Computed values

compound, space group, case, theory, remark, result, observed
CrV3, #129, -, MS1, -, V/N 13 Å³/atom, -
PtNiCu3Al5, P4mm, -, MACE-MPA-0 (machine-learned potential), -, second-order elastic constant C44 77.21 GPa; isotropic Poisson ratio (VRH) 0.410; polycrystalline longitudinal elastic wave velocity v_l 4.972 km/s; shear sound speed (polycrystalline) 1.941 km/s; θ_D^el 277.5 K, -
ordered NiAl0.5In0.5, #51, applied [010]–[100] shear of +1.2%, MACE-MPA-0 (machine-learned potential), -, ΔE vs. the undeformed cell 0.294 meV per atom; shear component of the stress tensor 0.491 GPa, -
Ga2AlN3, #21, -, r2SCAN+D4, -, computed bandgap energy 3.0 eV, "Ga2AlN3 (alloy, P63mc): band gap = 4.09 eV (film, photoluminescence peak)"
CrHfF6, #139, -, SevenNet-0 (machine-learned potential), -, lowest zone-center optical phonon frequency (negative if imaginary) -51.01 cm-1, -
Ba4Sn2As5, #10, -, AM05, -, electronic DOS in a window of about ±0.4 eV centered on the Fermi energy 0.504 states/eV per atom, -
Cr7Ge, #200, +2% (111) biaxial strain, PET-OMat-S (machine-learned potential), -, ΔE vs. the undeformed cell 9.464 meV per atom; mean in-plane normal stress in the tension-positive convention 6.360 GPa, -
Na2AlNiO4, #10, -, r²SCAN, not the ground state, E_f -2.1 eV atom⁻¹, -